Calculated properties

rhombohedral GaB4N5 in #160, carbon atom occupying a nitrogen lattice site (site 1 of 5), 20% C-doped by mBJ -> theoretical HOMO-LUMO gap 0.000 eV
(100) C54 TiGe2 surface, film thickness 5.0 Å by DFT (PBEsol) -> surface energy 1.65 J m-2
monoclinic Al2GaBAs4 in #6, neutral missing arsenic atom (site 2 of 4), 32-atom supercell by r2SCAN meta-GGA -> total magnetic moment per cell 0.996 Bohr magnetons, highest spin moment of any atom 0.278 Bohr magnetons
(100) orthorhombic FeAs2 surface in #58, film thickness 10.5 Å by DFT (PBEsol) (remark: doubtful) -> work function Φ 4.75 eV
(010) monoclinic RbCs4F5 surface in #12, film thickness 6.4 Å by HSE06@PBE -> theoretical bandgap 5.77 eV
tetragonal Au2Sc in #139 by WC (remark: doubtful: it includes the strain energy of another functional's geometry) -> formation energy -0.83 eV atom⁻¹ [measured: formation enthalpy = -250.2 kJ/mol (high-temperature direct synthesis calorimetry)]
(010) orthorhombic AlBN2 surface in #26, film thickness 15.0 Å by HSE06 hybrid DFT -> theoretical bandgap 3.13 eV
(11-20) rhombohedral CdPbTe2 surface in #166, film thickness 4.4 Å by DFT-LDA -> IP 5.05 eV
(110) orthorhombic VCrO4 surface, film thickness 9.2 Å by DFT (PBEsol) -> IP 4.88 eV
tetragonal TiSb2 in #140, neutral interstitial hydrogen, Sb-rich case, periodic cell with 24 atoms by PET-OMAD-S (machine-learned potential) -> formation enthalpy 0.58 eV
Ti5Ga3 in P63/mcm, Zn substituting for Ga, 16.7% Zn by DFT (PBEsol) -> unit-cell parameter a 7.540 Å, unit-cell parameter c 5.211 Å, mean distance between the dopant and its 11 nearest neighbours 2.761 Å, ΔV/V (per-atom volumes) -0.333 %
TaSi2, thin film exposing the (001) face, around 8 angstroms thick, outermost silicon swapped out for germanium by MS2 -> Fermi-level density of states 0.627 states/eV per atom